Computed values

TlGeTe3 (space group #162) / r²SCAN+rVV10 / formation energy from the elements: -0.08 eV per atom
MgAgZn2S4 (space group #40) / r2SCAN / V/N: 21.1 Å³ per atom
BaMoSe3 (space group #194) / LDA / DOS near EF (about ±0.2 eV): 0.451 states/eV per atom / degree of spin polarisation around EF: 62.56 % / largest atomic spin magnetic moment: 1.363 μ_B
double perovskite Cs2NaInCl6 / PBEsol / Hill shear modulus: 11.90 GPa / Young's modulus E in the Hill approximation: 30.17 GPa / C11: 42.89 GPa / C12: 11.04 GPa / C44: 9.78 GPa
InGa5P2Sb4 (space group #156), at 3 GPa / r2SCAN / V/N: 25.6 Å³ per atom
Na2LaYS4 (space group #10), on the lattice of Na2LaYSe4 / HSE06 / mean nearest-neighbor separation: 2.911 angstrom / ⟨d⟩ from the S site to its 6 NNs: 3.010 angstrom
Ba2Al3GaSe8 (space group Pm) / r2SCAN / V/N: 29.3 Å³ per atom
SiO2 (space group #1), +2% uniaxial strain along [100], other dimensions held / HSE06 (remark: doubtful) / hole conductivity effective mass (directional harmonic mean): 4.396 m₀
ordered W0.25Mo0.75Se2 (space group #187), -3% biaxial strain in the (0001) plane, other dimensions held / M06-SX / theoretical energy band gap: 1.56 eV
C4H12Sb10S8 (space group P-1), at 2 GPa / r²SCAN+D3(BJ) / V/N: 18.2 Å³ per atom
Fe5CoAl2 (space group #55) / LDA (VWN) / magnetization M: 1.56 μ_B/atom
TiPd3Au2 (space group #65) / r²SCAN+rVV10 / formation energy from the elements: -0.47 eV per atom
WS2, two-dimensional structure / PET-OMat-S (machine-learned potential) / lowest q = 0 optical phonon frequency ν_opt (minus sign if imaginary): 287.6 cm⁻¹
TiMo2S8 (space group #164) / GFN1-xTB (tight binding) / incompressibility: 33 GPa
SbInO3 (space group #62), +1.2% shear strain between [010] and [001] / GW (G0W0@r²SCAN) / theoretical energy band gap: 2.86 eV
Cr2AlInSe6 (space group #8), spins ferromagnetic / LDA (remark: doubtful: it includes the strain energy of another functional's geometry) / formation energy from the elements: -0.50 eV per atom
Ca2CoNi3 (space group C2/m) / r2SCAN / DOS near EF (about ±0.4 eV): 0.726 states/eV per atom / largest atomic spin magnetic moment: 1.782 μ_B
3R-TaS2, -1% uniaxial strain along [1-100] / vdW-DF-C09 / DOS near EF (about ±0.2 eV): 0.773 states/eV per atom / mean Fermi velocity ⟨vF⟩: 2.636 10⁵ m/s
HfNbCSi (space group #160) / MACE-MPA-0 (machine-learned potential) / C44: 68.12 GPa / ν (Hill average): 0.319 / polycrystalline longitudinal sound velocity: 5.354 km/s / speed of sound (shear waves, polycrystal): 2.761 km/s / θD from elastic constants: 373.4 K
In2Ga2Te3S3 (space group #8) / PBE0 / theoretical energy band gap: 1.60 eV
Hf3Zr3PtPd (space group #146) / LDA / V/N: 18.8 Å³ per atom
Sb3Se4 (space group R-3m) / MN12-SX / DOS near EF (about ±0.2 eV): 0.367 states/eV per atom
HgI (space group I4/mmm) / MACE-MPA-0+D3(BJ) (machine-learned potential) / V/N: 36.2 Å³ per atom; vs lab value: volume = 34.92 Å³/atom (150 K, diffraction)
PtCo4Ni3 (space group #25) / PBEsol (remark: without LO-TO splitting) / highest-frequency Γ mode without LO–TO splitting: 276 cm⁻¹